Calculated properties

Task: estimate the PBE+D3(BJ) result for S<sub>2</sub>Se<sub>2</sub>VW (P3m1) (+1% isotropic strain within the (0001) plane).
Answer: D(E) averaged from about 0.2 eV below to about 0.2 eV above E<sub>F</sub> 0.295 states/eV per atom, spin polarization ratio near the Fermi energy -43.90 %, max. atomic spin moment m<sub>s</sub> 0.746 μB, strain-induced change in total energy 2.548 meV/atom and average in-plane stress (σ<sub>xx</sub> + σ<sub>yy</sub>)/2 (tensile > 0) 2.283 GPa

Task: estimate the DFT (PBEsol) result for Ag<sub>2</sub>PbSi (P6<sub>3</sub>/mmc).
Answer: calculated energy band gap 0.00 eV

Task: estimate the DFT (PBE) result for GaGe (P6<sub>3</sub>/mmc).
Answer: D(E) averaged from about 0.2 eV below to about 0.2 eV above E<sub>F</sub> 0.456 states/eV per atom and mean carrier speed at the Fermi energy 11.13 10⁵ m/s

Task: estimate the rVV10 result for MoSTe<sub>3</sub>W (P3m1) (uniaxial ε_[1-100] = +2%, ε<sub>⊥</sub> = 0).
Answer: calculated energy band gap 0.21 eV

Q: What does DFT (PBEsol) give for Al<sub>4</sub>BiP<sub>2</sub>Sb (Pmm2) (uniaxial ε_[010] = +2.4%, ε<sub>⊥</sub> = 0) (remark: doubtful: the gap is so narrow that the bands may be crossed or inverted)?
A: The calculated energy band gap is 0.10 eV.

Task: estimate the r2SCAN meta-GGA result for GeMg<sub>2</sub>O<sub>4</sub> (P-3m1) (-0.5% isotropic strain within the (0001) plane).
Answer: calculated energy band gap 4.04 eV
In experiments on GeMg2O4 (spinel, Fd-3m), the optical gap is 5.1 eV (film, spectroscopic ellipsometry).

Task: estimate the PET-OMat-S (machine-learned potential) result for HfN<sub>3</sub>NbTi (P-3m1) (uniaxial [0001] strain of -3%).
Answer: cell volume per atom 10.7 Å³/atom

Task: estimate the DFT (PBEsol) result for an atomically thin sheet of Se<sub>2</sub>W.
Answer: calculated energy band gap 1.68 eV

Task: estimate the DFT (PBEsol) result for CoGeNi<sub>3</sub>Si<sub>3</sub> (Pm) (+3% isotropic strain within the (010) plane).
Answer: cell volume per atom 12.1 Å³/atom

Q: What does PET-OMat-S (machine-learned potential) give for Ge<sub>2</sub>InSbTe<sub>5</sub> (Cm)?
A: The cell volume per atom is 33.3 Å³/atom.

Q: What does PBE+D3(BJ) give for Mo<sub>3</sub>S<sub>8</sub>W (P-6m2) (uniaxial [11-20] strain of -0.75%) (remark: doubtful)?
A: The electron effective mass is 0.58 m0.

Task: estimate the DFT (PBEsol) result for Ba<sub>2</sub>O<sub>6</sub>SnZr (P4/mmm).
Answer: formation energy -2.87 eV atom⁻¹

Task: estimate the DFT (PBE) result for α-berlinite (AlO<sub>4</sub>P).
Answer: cell volume per atom 13.8 Å³/atom
When AlO4P (P3121) is measured, the volume is 12.86 Å³/atom (diffraction).

Q: What does MACE-MPA-0 (machine-learned potential) give for CuCd4Sb3 (P-6m2) (at 1 GPa)?
A: The cell volume per atom is 25.1 Å³/atom.

Task: estimate the HSEsol result for an atomically thin sheet of MoSe<sub>4</sub>W (uniaxial strain ε<sub>yy</sub> = +1.5%, y in-plane and ⊥ shortest lattice vector).
Answer: calculated energy band gap 1.92 eV

Task: estimate the DFT (PBE) result for C<sub>3</sub>CrHfW (P3m1).
Answer: D(E) averaged from about 0.2 eV below to about 0.2 eV above E<sub>F</sub> 0.311 states/eV per atom, spin polarization ratio near the Fermi energy 17.55 %, max. atomic spin moment m<sub>s</sub> 1.976 μB, direction-averaged Drude plasma frequency 2.988 eV, Drude ħω_p (ab-plane component) 2.961 eV and ω<sub>p</sub> ∥ c 3.040 eV

Task: estimate the DFT (PBEsol) result for AlGa<sub>3</sub>N<sub>5</sub>PSc<sub>2</sub> (P3).
Answer: hole effective mass m<sub>h</sub>* harmonically averaged over directions 0.583 m0

Task: estimate the PET-OMat-S (machine-learned potential) result for Ti3Pt (Pm-3n) (+1.5% uniaxial strain along [111]).
Answer: strain-induced change in total energy 1.546 meV/atom and uniaxial stress (tension positive) 2.152 GPa

Task: estimate the EAM (force field) result for TaTi (Cmmm) (uniaxial [100] strain of -2.4%) (remark: without LO-TO splitting).
Answer: highest phonon wavenumber at q = 0 (without LO–TO splitting) 246 cm⁻¹

Q: What does PET-OMAD-S+D3(BJ) (machine-learned potential) give for AsIn<sub>5</sub>P<sub>4</sub> (I-4)?
A: The bulk modulus B<sub>0</sub> is 67 GPa.

Task: estimate the MEAM (force field) result for body-centered cubic Ni.
Answer: energy relative to fcc 160.7 meV/atom

Task: estimate the r2SCAN meta-GGA result for HfO<sub>4</sub>Ti (I-4m2) (remark: doubtful: it includes the strain energy of another functional's geometry).
Answer: formation energy -3.61 eV atom⁻¹
In experiments on HfO4Ti (orthorhombic alpha-PbO2 type, disordered, Pbcn), the formation enthalpy is -2034 kJ/mol (powder, 298 K, oxide-melt solution calorimetry with tabulated oxide enthalpies).

Q: What does SevenNet-l3i5 (machine-learned potential) give for Gd2NClI2 (P-4m2)?
A: The cell volume per atom is 26.9 Å³/atom.

Q: What does HSE06 hybrid DFT give for HfO<sub>4</sub>Sn (Cmmm)?
A: The calculated E<sub>g</sub> (direct) is 4.288 eV.